Computed values

We ran HSE06 on witherite (BaCO3) [Pnma, No. 62] and found that its mean atomic volume is 15 A^3/atom. When it is measured, the volume is 15.22 Å³/atom (diffraction).